First-principles data

At the DFT (PBEsol) level, orthorhombic Al2NP in Pmn2_1 (remark: without LO-TO splitting) shows a maximum zone-center phonon frequency (no LO-TO splitting) of 621 cm^-1.
At the DFT (r2SCAN) level, rhombohedral AlB3As4 in R3m (under 5 GPa) shows a softest optical mode frequency at q = 0 (negative if unstable) of 72.84 cm^-1.
At the DFT (r2SCAN) level, monoclinic Zr6C5 in C2/m shows an atomic volume of 14.3 Å3/atom.
According to PET-OMat-S (machine-learned potential), cubic LaNi4Ag in F-43m has a softest optical mode frequency at q = 0 (negative if unstable) of 98.95 cm^-1.
According to DFT (PBEsol), monoclinic NbW4Mo in C2/m (+3% strain applied along the [010] axis) has a density of states N(E) averaged over approximately E_F ± 0.2 eV of 0.399 states/eV per atom, an energy difference ΔE with respect to the unstrained lattice of 14.55 meV atom⁻¹ and a σ_uniaxial (tensile > 0) of 9.750 GPa.
According to HISS, triclinic CuAgSe4O10 in P-1 has a calculated band gap of 2.44 eV.
According to MACE-MPA-0 (machine-learned potential), orthorhombic Rb2CuAuC4 in Pmmm (remark: doubtful: it relaxed to a cell whose proportions differ from the given one's by over 8%; without LO-TO splitting) has a maximum zone-center phonon frequency (no LO-TO splitting) of 1997 cm^-1.
At the MEAM (force field) level, cubic aluminum nitride (AlN) in F-43m (-1% equibiaxial strain in (001)) shows an atomic volume of 10.3 Å3/atom. In the lab, unstrained AlN (P63mc) shows a volume of 10.43 Å³/atom (diffraction).